First-principles data

Formula & Symmetry & Theory & Remark & Result & lab value \\
\hline
Ni$_{3}$Cu & #166 & r2SCAN & the magnetic order is undecided & largest atomic moment 0.82 μB; magnetisation 0.00 T; size of the spin polarisation at Fermi level 0.0 %; lead of parallel spins over the best other order 0.0 meV per magnetic atom & - \\
Mg4Ni3Zn3 & P63/mmc & r2SCAN & - & formation energy -0.23 eV/atom & - \\
KAuO$_{2}$ & #63 & PBE & - & volume 20.6 Å³/atom & KAuO2 (Pmmm): volume 15.75 Å³/atom (diffraction) \\
Cu$_{2}$Mg$_{3}$S$_{4}$ & #166 & PBEsol & - & density 3.75 g/cm³ & - \\
La$_{4}$Cr$_{2}$O$_{4}$I$_{9}$ & #12 & r2SCAN+U & the magnetic order is undecided & net magnetic moment 0.00 μB/atom & - \\
MnFe2TcO6 & R3 & r2SCAN+U & - & largest atomic moment 4.03 μB; lead of parallel spins over the best other order -233 meV per magnetic atom & - \\
YPt$_{2}$ & #227 & PBE & - & formation energy -1.09 eV/atom & - \\
SrBeP$_{4}$O$_{12}$ & #5 & HSE06 & - & formation energy -2.44 eV/atom & - \\
CaBe2As2 & P-3m1 & the RPA on formation and cohesion (on PBEsol's orbitals) & - & formation energy by the RPA -0.73 eV per atom; cohesive energy by the RPA 3.44 eV per atom & - \\
ZrIr & #62 & PBE & - & density 12.67 g/cm³; energy above competing phases 9 meV/atom; cohesive energy 7.64 eV/atom; states at Fermi level 0.55 per eV per atom & - \\
RbGd2F7 & C2/m & PBE & - & largest atomic moment 6.80 μB; magnetisation 0.00 T; lead of parallel spins over the best other order -1 meV per magnetic atom & - \\
NaMgN & #129 & r2SCAN+rVV10 & - & net magnetic moment 0.00 μB/atom & - \\
Sc$_{2}$Ga$_{3}$ & #43 & r2SCAN & - & density 5.43 g/cm³; energy above competing phases 19 meV/atom; cohesive energy 3.96 eV/atom; states at Fermi level 0.65 per eV per atom & - \\
Ra2Fe2O5 & I4/mmm & r2SCAN+U & - & largest atomic moment 3.70 μB; magnetisation 0.00 T; lead of parallel spins over the best other order -276 meV per magnetic atom & - \\
AgHgSCl & Pbam & r2SCAN+rVV10 & - & net magnetic moment 0.00 μB/atom & - \\
KCrPO$_{4}$ & #31 & r2SCAN+U & - & formation energy -2.36 eV/atom & - \\